FePt9 (P-6m2) / PET-OMat-S (machine-learned potential) / elastic tensor component C44: 26.02 GPa
InGa2Al2Sb5 (R3m) / PET-MAD-S 1.6 (machine-learned potential) / elastic tensor component C44: 22.04 GPa
ZnGeN2 (R3m) / PBE / elastic tensor component C44: 66.97 GPa / Poisson's ratio (Hill): 0.282 / longitudinal sound speed in the polycrystalline material: 6.497 km/s / aggregate shear-wave velocity VS: 3.580 km/s / Debye temperature (elastic): 519.1 K
Ba3ZrNb2O9 (P-3m1) / MACE-MPA-0 (machine-learned potential) / elastic tensor component C44: 82.63 GPa
Ba2FeMoSe6 (I4/m) / PET-OMat-S (machine-learned potential) / elastic tensor component C44: 7.59 GPa / Poisson's ratio (Hill): 0.327 / longitudinal sound speed in the polycrystalline material: 3.276 km/s / aggregate shear-wave velocity VS: 1.660 km/s / Debye temperature (elastic): 187.0 K
Hf5NbC2N4 (P-3m1) / MACE-MPA-0 (machine-learned potential) / elastic tensor component C44: 168.7 GPa
CuAlO2 (R3m) / MACE-MPA-0 (machine-learned potential) / elastic tensor component C44: 22.84 GPa
2H-CuGaO2 (P63/mmc) / MACE-MPA-0 (machine-learned potential) / elastic tensor component C44: 26.58 GPa / Poisson's ratio (Hill): 0.329 / longitudinal sound speed in the polycrystalline material: 5.764 km/s / aggregate shear-wave velocity VS: 2.912 km/s / Debye temperature (elastic): 431.0 K
Sr3ZrRuO7 (I4mm) / SevenNet-l3i5 (machine-learned potential) / elastic tensor component C44: 53.34 GPa / Poisson's ratio (Hill): 0.290 / longitudinal sound speed in the polycrystalline material: 6.405 km/s / aggregate shear-wave velocity VS: 3.481 km/s / Debye temperature (elastic): 473.3 K
CoCu (P-6m2) / MEAM (force field) / elastic tensor component C44: 52.03 GPa / Poisson's ratio (Hill): 0.354 / longitudinal sound speed in the polycrystalline material: 5.673 km/s / aggregate shear-wave velocity VS: 2.695 km/s / Debye temperature (elastic): 398.6 K
Mo4SSe4Te3 (P3m1) / r2SCAN+rVV10 / elastic tensor component C44: 15.87 GPa / Poisson's ratio (Hill): 0.212
Ba (Im-3m) / PBEsol / elastic tensor component C44: 11.26 GPa / Poisson's ratio (Hill): 0.219 / longitudinal sound speed in the polycrystalline material: 2.135 km/s / aggregate shear-wave velocity VS: 1.281 km/s / Debye temperature (elastic): 108.7 K [measured: C44 = 10 GPa (bcc), Poisson's ratio = 0.28 (A2, 298 K), longitudinal speed of sound = 2.16 km/s, transverse speed of sound = 1160 m/s (W type (bcc)), Debye temperature = 110 K (low temperature)]
Ga7N2As5 (R3m) / SevenNet-l3i5 (machine-learned potential) / elastic tensor component C44: 23.53 GPa / Poisson's ratio (Hill): 0.341 / calculated Vickers hardness (empirical relation): 3.559 GPa / longitudinal sound speed in the polycrystalline material: 4.302 km/s / aggregate shear-wave velocity VS: 2.114 km/s / Debye temperature (elastic): 260.2 K
wurtzite InAs / r²SCAN / elastic tensor component C44: 23.29 GPa / Poisson's ratio (Hill): 0.288 / calculated Vickers hardness (empirical relation): 4.289 GPa / longitudinal sound speed in the polycrystalline material: 4.156 km/s / aggregate shear-wave velocity VS: 2.267 km/s / Debye temperature (elastic): 246.4 K [measured: InAs (F-43m): Poisson's ratio = 0.28 (polycrystal), longitudinal speed of sound = 4.35 km/s, transverse speed of sound = 2.35 km/s; InAs (sphalerite, F-43m): Vickers hardness = 3.3 GPa, Debye temperature = 249 K (0 K)]
ScZnInO4 (R3m) / MACE-MPA-0 (machine-learned potential) / elastic tensor component C44: 52.46 GPa
Mo3Cr3Ge2 (R32) / PET-OMat-S (machine-learned potential) / elastic tensor component C44: 110.7 GPa / Poisson's ratio (Hill): 0.307 / longitudinal sound speed in the polycrystalline material: 6.502 km/s / aggregate shear-wave velocity VS: 3.432 km/s / Debye temperature (elastic): 477.7 K